Computed values

We ran GGA-PBEsol on GaAlO3 [I4/mcm] and found that its volume per atom is 9.4 Å^3/atom. When CsCl-type AgLi [Pm-3m] is calculated with PET-OMat-S (machine-learned potential), the volume per atom is 16.1 Å^3/atom. Experiment gives it a volume of 15.90 Å³/atom (diffraction).